Simulation summary

intermetallic Ru3NiRh2Al6 (#65) | PET-OMat-S (machine-learned potential) | mean atomic volume 13 Å³/atom
AlGe2O6Ta (#225) | DFT-LDA | formation energy per atom -2.3 eV per atom
SnGe7 (Cm), +1% biaxial strain in the (001) plane | GGA-PBEsol | mean atomic volume 25 Å³/atom
GaO4P (#82) | r²SCAN | mean atomic volume 15 Å³/atom; vs observed: GaO4P (P3121): volume = 12.74 Å³/atom (293 K, diffraction)
cubic CMo, lattice parameters set to NbC values | GGA-PBEsol | net magnetization 0.0 μB per atom
niobium iridium silicide (NbIrSi) (#62) | r²SCAN (remark: doubtful: it includes the strain energy of another functional's geometry) | formation energy per atom -0.9 eV per atom
GeN8SiSn2Zn4 (#1) | GGA-PBE | electron effective mass m* 0.14 m_e
RhCo4Ag (P-6) | MACE-MPA-0 (machine-learned potential) | B0 153 GPa
rock-salt ZrN (Fm-3m) | GGA-PBEsol | B0 270 GPa; vs observed: bulk modulus = 216 GPa (single crystal, from measured single-crystal elastic constants)
manganese nitride (Mn4N) (#221) | r²SCAN (remark: doubtful) | mean atomic volume 13 Å³/atom; vs observed: volume = 11.57 Å³/atom (diffraction)
intermetallic LiPdSn2 (#225), lattice parameters set to LiPdGa2 values | GGA-PBEsol | average DOS within approximately ±0.2 eV of the Fermi level 0.357 states/eV per atom | mean magnitude of the group velocity on the Fermi surface 7.722 10⁵ m/s
α-cristobalite O2Si | PET-OMat-S (machine-learned potential) | E − E(P1) -38.36 meV/atom
Bi4GeSnTe8 (#12), ε_biax = -2.25% in the (001) plane | GFN1-xTB (tight binding) (remark: doubtful: it relaxed to a cell whose proportions differ from the given one's by over 8%) | mean atomic volume 27 Å³/atom
tungsten molybdenum silicide (WMoSi4) (#12) | GGA-PBEsol | shortest W nearest-neighbour distance 2.605 Å | longest W–neighbour distance in the first coordination sphere 2.616 Å
Ca2SSe (#187) | GGA-PBE | B0 41 GPa
intermetallic Fe5Ni3 (#21), ε_biax = +2% in the (001) plane | DFT-LDA | net magnetization 1.9 μB per atom; vs observed: unstrained Fe0.625Ni0.375 (alloy): saturation moment per atom = 1.914 μB (2 K, mean moment, mainly fcc)
indium antimonide (InSb) (#216), lattice parameters set to GaSb values | GGA-PBE | Voigt–Reuss–Hill shear modulus 18.34 GPa | modulus of elasticity (Hill average) 51.40 GPa | C11 101.9 GPa | C12 79.60 GPa | C44 25.60 GPa; vs observed: unstrained InSb (zincblende, F-43m): shear modulus = 24.2 GPa (isotropic polycrystal average), Young's modulus = 61.9 GPa (isotropic polycrystal average)
lead tin oxide (PbSnO2), sheet, uniaxial strain of +2% in the sheet plane, transverse to the shortest primitive vector | HSE | electron affinity (EA) 1.9 eV
strontium hafnium oxide (SrHfO3) (#160), pressurized to 10 GPa | GGA-PBEsol | mean atomic volume 13 Å³/atom
platinum molybdenum telluride (PtMoTe4) (#187), ε_biax = +1% in the (0001) plane | rev-vdW-DF2 | mean atomic volume 26 Å³/atom
GeNb3Si3Ta (#6) | rSCAN (remark: doubtful: it includes the strain energy of another functional's geometry) | formation energy per atom -0.3 eV per atom
potassium sodium lithium selenide (KNaLi2Se2) (#99), ε_biax = -1% in the (001) plane | GGA-PBE | min. optical phonon freq. at Γ (imag. as negative) 76.97 1/cm | mean electronic dielectric constant ε∞ 4.305 | static refractive index n(0) averaged over directions 2.075 | linear birefringence (e-ray index minus o-ray index) -0.027
As3Ga4In4P5 (#8), under uniaxial strain of +0.8% in the [010] direction | GGA-PBE | longest As–neighbour distance in the first coordination sphere 2.634 Å | mean transverse strain ε_trans -0.192 %
C3HfSi2 (#119) | SCAN | theoretical lowest direct bandgap 0.621 eV
AsIn2P (#156), ε_biax = -1% in the (0001) plane | r²SCAN | lattice constant a 4.195 Å | unit cell dimension c 7.002 Å | D_calc 5.220 g/cm3 | mean nearest-neighbour distance 2.573 Å | shortest P nearest-neighbour distance 2.562 Å | longest P–neighbour distance in the first coordination sphere 2.564 Å
N8SiTi5 (#166) | PET-MAD-S 1.6 (machine-learned potential) | B0 235 GPa
intermetallic Mn3Fe3Sn2 (#187), ε_biax = +3% in the (0001) plane | r²SCAN (remark: doubtful: the cell may not be fully relaxed) | net magnetization 2.3 μB per atom
K3TaNb2O9 (Cm), +1% biaxial strain in the (100) plane | MACE-MPA-0 (machine-learned potential) | ΔE vs. the undeformed cell 1.730 meV/atom | ⟨σ∥⟩ (tension positive) 1.999 GPa
YZnIn (Imma), -1.5% uniaxial strain along [010] | CHGNet 0.3.0 (machine-learned potential) | mean atomic volume 22 Å³/atom
barium calcium niobium oxide (BaCaNb2O6) (#123) | MACE-MPA-0 (machine-learned potential) | mean atomic volume 14 Å³/atom
Al3B3N5P (Amm2) | PET-OMAD-S (machine-learned potential) | mean atomic volume 11 Å³/atom
lead zirconium tin oxide (Pb2ZrSnO6) (#160) | DFT-LDA | electron effective mass m* 0.34 m_e